Calculated properties

## ordered PtGe$_{0.125}$Si$_{0.875}$ (Pm)
SevenNet-0 (machine-learned potential) results
remark: without LO-TO splitting
top zone-centre optical mode: 353 cm-1

## aluminum tantalum oxide AlTaO$_{4}$ (P$\bar{4}$m2)
PET-OMat-S (machine-learned potential) results
V/N: 10.1 Å^3/atom
experiment: AlTaO4 (C2/m): volume 11.73 Å³/atom (diffraction)

## ordered TiS$_{1.5}$Se$_{0.5}$ (P3m1), +1.5% biaxial strain in the (0001) plane, other dimensions held
DFT (LDA) results
calculated band gap: 0.00 eV

## AlP$_{3}$N$_{4}$ (Imm2)
DFT-r2SCAN results
remark: doubtful: it includes the strain energy of another functional's geometry
E$_{form}$: 0.04 eV/atom

## Co-Ag-Sn compound Co$_{3}$Ag$_{3}$Sn$_{2}$ (Pmm2), +2% biaxial strain in the (100) plane, other dimensions held
DFT-PBE results
remark: doubtful: the k-mesh, or the interpolation on it, may be too coarse
maximum site-projected spin moment: 1.638 Bohr magnetons

## HfGeSi2N4O2 (P1)
DFT-PBE results
calculated smallest direct gap: 3.452 eV

## AuSbSe$_{2}$ (C2/m)
DFT-PBE results
E$_{form}$: -0.07 eV/atom

## MoReS3Se (Pmm2)
DFT (LDA) results
average DOS within approximately ±0.4 eV of the Fermi level: 0.435 states/eV per atom

## ordered Al$_{1.5}$Ga$_{0.5}$O$_{3}$ (R3), +2% biaxial strain in the (0001) plane
PBE+D2 results
remark: doubtful
orientationally averaged effective hole mass (harmonic average): 1.021 m0

## ordered InSe$_{0.5}$S$_{0.5}$ (P$\bar{6}$m2), +1.6% biaxial strain in the (0001) plane, other dimensions held
PBE+D3(BJ) results
orientationally averaged effective hole mass (harmonic average): 0.124 m0
total energy per atom referenced to zero strain: 3.110 meV per atom
average in-plane normal stress (+ tensile, − compressive): 1.381 GPa

## rock-salt BaS (Fm-3m), +1% uniaxial strain along [110]
AM05 results
remark: without LO-TO splitting
top zone-centre optical mode: 153 cm-1
experiment: unstrained BaS (Fm-3m): highest zone-centre phonon 150 cm⁻¹ (infrared reflection TO mode)

## Pt2NiCuAl5 (P3m1), -1.5% uniaxial strain along [0001]
DFT-PBEsol results
remark: doubtful
total energy per atom referenced to zero strain: 0.581 meV per atom

## Au-Ag-Cu-In compound AuAg$_{2}$CuIn (R3m), at 2 GPa
DFT-r2SCAN results
a: 2.983 Å
cell length c: 33.40 Å
D$_{calc}$: 11.44 g/cm^3
mean NN distance: 2.757 Å
shortest In–X distance (X in the first shell): 2.732 Å
distance from indium to the furthest atom in its first coordination sphere: 2.983 Å

## Ta-W compound TaW (Cmmm), +2% uniaxial strain along [010]
DFT-PBE results
V/N: 17.2 Å^3/atom

## nickel cobalt silicide NiCo$_{2}$Si (Fm$\bar{3}$m)
DFT-r2SCAN results
remark: doubtful
V/N: 10.7 Å^3/atom

## ordered BaZr$_{0.5}$Ti$_{0.5}$O$_{3}$ (P4/mmm), +3% biaxial strain in the (100) plane
DFT-PBEsol results
electron effective mass: 0.63 m0

## boron subarsenide (B$_{6}$As)
BLYP results
V/N: 9.8 Å^3/atom

## Ti-Mo-Al compound Ti$_{4}$MoAl$_{3}$ (Cm), -3% biaxial strain in the (100) plane
PET-OMAD-S (machine-learned potential) results
V/N: 15.2 Å^3/atom

## Na2Se (P63/mmc)
HSE06@PBE results
calculated smallest direct gap: 1.890 eV

## CaCu5-type LaNi5 (P6/mmm), +1.6% biaxial strain in the (0001) plane
DFT-r2SCAN results
average DOS within approximately ±0.2 eV of the Fermi level: 0.713 states/eV per atom
spin polarization near E$_{F}$: -55.96 %
maximum site-projected spin moment: 0.437 Bohr magnetons

## strontium titanium niobium oxide Sr$_{2}$TiNbO$_{6}$ (P4/mmm), +1.2% uniaxial strain along [001]
DFT-PBEsol results
average DOS within approximately ±0.2 eV of the Fermi level: 0.191 states/eV per atom
total energy per atom referenced to zero strain: 1.635 meV per atom
uniaxial stress (tension positive): 3.596 GPa

## ordered In$_{0.2}$Ga$_{0.8}$P (Imm2)
GFN1-xTB (tight binding) results
V/N: 23.0 Å^3/atom

## ordered Si$_{0.5}$Ge$_{0.5}$O$_{2}$ (P1), P1 order with 50% unlike pairs
DFT-PBEsol results
E$_{form}$: -2.28 eV/atom

## aluminum tin oxide Al$_{2}$Sn$_{2}$O$_{7}$ (C2/m)
HSE06@PBE results
calculated smallest direct gap: 3.466 eV

## ordered SnSe$_{0.25}$Te$_{0.75}$ (P4/mmm)
DFT-PBEsol results
remark: without LO-TO splitting
top zone-centre optical mode: 118 cm-1

## IrNiGeSi (Pm), -1.5% biaxial strain in the (001) plane
PET-MAD-S 1.6 (machine-learned potential) results
V/N: 13.6 Å^3/atom

## Ag$_{2}$La$_{2}$Si$_{3}$O$_{10}$ (I4/mmm)
DFT-r2SCAN results
electron effective mass: 0.68 m0

## CuBiOTe (P4/nmm), +2% biaxial strain in the (100) plane, other dimensions held
DFT-r2SCAN results
remark: doubtful
average DOS within approximately ±0.2 eV of the Fermi level: 0.070 states/eV per atom

## SnF2 (P41212), -1.6% uniaxial strain along [100]
DFT (LDA) results
calculated smallest direct gap: 3.740 eV

## ordered CuIn$_{0.5}$Al$_{1.5}$ (Fmm2), +1.5% shear strain between [001] and [010]
AM05 results
average DOS within approximately ±0.2 eV of the Fermi level: 0.339 states/eV per atom
total energy per atom referenced to zero strain: 0.469 meV per atom
shearing stress: 0.677 GPa

## KBiHfTiO$_{6}$ (F$\bar{4}$3m)
DFT-r2SCAN results
E$_{form}$: -2.71 eV/atom

## titanium molybdenum carbide TiMoC (P3m1), +0.5% uniaxial strain along [0001]
DFT-PBEsol results
average DOS within approximately ±0.2 eV of the Fermi level: 0.625 states/eV per atom
average v$_{F}$: 2.037 10⁵ m/s
total energy per atom referenced to zero strain: 0.269 meV per atom
uniaxial stress (tension positive): 1.827 GPa